According to GW (G0W0@HSE06), CuBi₂F₈ [C2/m, #12] has a calculated E_gap of 6.50 eV.
According to DFT-r2SCAN, TaRh2Al3 [P4mm] has an orientationally averaged unscreened plasma frequency of 2.623 eV, a free-carrier plasma energy in the ab plane of 2.560 eV, an intraband plasma energy for polarisation parallel to the c axis of 2.744 eV, a directionally averaged resistivity–mean free path product of 29.56 10⁻¹⁶ Ω m², a basal-plane ρλ of 33.93 10⁻¹⁶ Ω m² and a c-axis resistivity–mean free path product of 23.50 10⁻¹⁶ Ω m².
At the HSE06+D3(BJ) level, 2H-niobium disulfide (biaxial ε∥ = -1.2%, (0001) plane) (remark: without LO-TO splitting) shows a top zone-centre optical mode of 453 cm⁻¹. When unstrained NbS2 (3-layer polytype, R3m) is measured, the highest zone-centre phonon is 450 cm⁻¹ (Raman spectroscopy).
At the HISS level, IrAl₅ [Pmmm, #47] (biaxial ε∥ = +1.6%, (010) plane) shows a volume per atom of 15.2 Å³ per atom.